DFT results

Rb₂NaCaF₆ (Fm3̄m, #225)
functional: PET-MAD-S 1.6 (machine-learned potential)
remark: without LO-TO splitting
highest optical phonon frequency at Γ: 417 cm^-1

Ca₄Au₄BiSb₃ (P4̄3m, #215)
functional: PBEsol
remark: without LO-TO splitting
highest optical phonon frequency at Γ: 207 cm^-1

ordered Zn₀.₅Hg₀.₅S (Pmn2₁, #31)
functional: PBEsol
remark: without LO-TO splitting
highest optical phonon frequency at Γ: 324 cm^-1

Cu₃InC (Pm3̄m, #221), at the lattice parameters of Ni₃InC
functional: HSE06
remark: without LO-TO splitting
highest optical phonon frequency at Γ: 721 cm^-1

Ca₃YLu₂Ni₆ (Cmmm, #65), at the lattice parameters of Ca₃YLu₂Rh₆
functional: PBEsol
remark: without LO-TO splitting
highest optical phonon frequency at Γ: 206 cm^-1

Bi₂Se₃ (P2₁/m, #11), -4.5% equibiaxial strain in (100)
functional: r2SCAN
remark: without LO-TO splitting
highest optical phonon frequency at Γ: 187 cm^-1
observed: unstrained Bi2Se3 (R-3m): highest zone-centre phonon = 177.7 cm⁻¹ (4 K, Raman scattering)

Al₄N₃P (Cm, #8)
functional: PET-OMAD-S (machine-learned potential)
remark: without LO-TO splitting
highest optical phonon frequency at Γ: 641 cm^-1

Zn₂Cd₄SeTe₅ (P3m1, #156)
functional: CHGNet 0.3.0 (machine-learned potential)
remark: without LO-TO splitting
highest optical phonon frequency at Γ: 151 cm^-1

W3Ni2 (C2/m)
functional: SevenNet-l3i5 (machine-learned potential)
remark: without LO-TO splitting
highest optical phonon frequency at Γ: 245 cm^-1

ordered ZnS₀.₇₅Se₀.₂₅ (P4̄m2, #115), at p = 8 GPa
functional: PBEsol
remark: without LO-TO splitting
highest optical phonon frequency at Γ: 361 cm^-1

BaYCuSe₃ (Cmcm, #63)
functional: PBEsol
remark: without LO-TO splitting
highest optical phonon frequency at Γ: 207 cm^-1

Li₂MgSiSe₃S (P1, #1)
functional: PET-OMAD-S (machine-learned potential)
remark: without LO-TO splitting
highest optical phonon frequency at Γ: 481 cm^-1